compound	symmetry	case	method	remark	cell volume per atom [Å³ per atom]	expt.
orthorhombic ordered Al0.25In0.25Ga0.5Sb	P222, no. 16	-	optB88-vdW	-	26.5	-
CsRb	P4/mmm	-2.4% biaxial strain in the (001) plane	PBE	doubtful	103.7	-
tetragonal ordered Ba0.5Sr0.5HfO3	P4/mmm, no. 123	at 9 GPa	r2SCAN	-	13.5	-
tetragonal ordered PtIn1.5Ga0.5	P-4m2, no. 115	-	LDA	-	20.1	-
orthorhombic ZrSi3O8	Cmmm, no. 65	-	PET-OMAD-S (machine-learned potential)	-	9.0	-
tetragonal ordered PbHf0.5Ti0.5O3	P4/mmm, no. 123	at 8 GPa	PBE	-	13.0	-
monoclinic PbAu2S3	Cc, no. 9	uniaxial strain ε = +1% along [010]	PET-OMat-S (machine-learned potential)	doubtful	35.4	-
tetragonal Ni4CoSi10	I4/m, no. 87	-	LDA	-	12.5	-
CdB2ZrO6	R-3	+2% biaxial strain in the (0001) plane	MACE-MPA-0 (machine-learned potential)	-	11.6	-
orthorhombic Sn2In2Ag2Au3	Imm2, no. 44	biaxial ε∥ = -0.75%, (100) plane	PBE	-	23.6	-
B6N5P	Cm	+1.2% biaxial strain in the (001) plane	MACE-MPA-0 (machine-learned potential)	-	7.0	-
orthorhombic RuWNb2O8	Pmmm, no. 47	-	PBE	-	11.6	-
SiO2	P3121	+1.2% biaxial strain in the (0001) plane	PBE+D3	-	12.7	unstrained SiO2 (P3221): volume = 12.56 Å³/atom (diffraction)
CdHg2Te3	C2	-	LDA	-	29.1	-
CuPN2	I-42d	-	PET-MAD-S 1.6 (machine-learned potential)	-	9.5	-
GeSnSTe	P4/mmm	at 4 GPa	r2SCAN	-	24.7	-
rhombohedral ordered HgSe0.5Te0.5	R3m, no. 160	-	PBEsol	-	31.8	-
orthorhombic Zr2LaKO6	Pmma, no. 51	-	SevenNet-l3i5 (machine-learned potential)	-	14.4	-
Mo	Fm-3m	-	r2SCAN	-	15.9	Mo (Im-3m): volume = 15.57 Å³/atom (diffraction)
CdHg2ZnTe4	Pmm2	+1.2% uniaxial strain along [001]	r2SCAN	-	33.7	-
Janus SnSSe	-	biaxial ε∥ = +2.4%, (0001) plane	SevenNet-0+D3(BJ) (machine-learned potential)	-	23.8	-
fcc Pd	-	-	GFN1-xTB (tight binding)	-	15.8	volume = 14.75 Å³/atom (diffraction)
orthorhombic ordered Ba0.5Sr0.5ZrO3	Imm2, no. 44	-	rigid-ion Morse (force field)	-	14.5	-
orthorhombic ordered Si1.5Ge0.5Ga	F222, no. 22	-	PET-OMat-S (machine-learned potential)	-	17.3	-
AuCu3-type Pd3Mg	-	-	PBEsol	-	14.9	-
orthorhombic VMoN2	Pmm2, no. 25	-	r2SCAN	-	9.3	-
trigonal Ge2BiGaTe5	P3m1, no. 156	-	r²SCAN+rVV10	-	28.9	-
hexagonal ordered Ge1.5Si1.5N4	P-6, no. 174	biaxial ε∥ = -2%, (0001) plane	PBEsol	-	11.0	-
orthorhombic GeO2	Pccn, no. 56	-	r2SCAN	-	16.1	GeO2 (P42/mnm): volume = 9.23 Å³/atom (diffraction)
orthorhombic Ni2FeMoP2	Amm2, no. 38	biaxial ε∥ = +2%, (001) plane	PBEsol	-	11.6	-
LaYTa2O8	P2	-0.5% uniaxial strain along [010]	PET-OMAD-S (machine-learned potential)	-	13.1	-
hcp Ru	P63/mmc	-	CHGNet 0.3.0 (machine-learned potential)	-	14.0	volume = 13.55 Å³/atom (diffraction)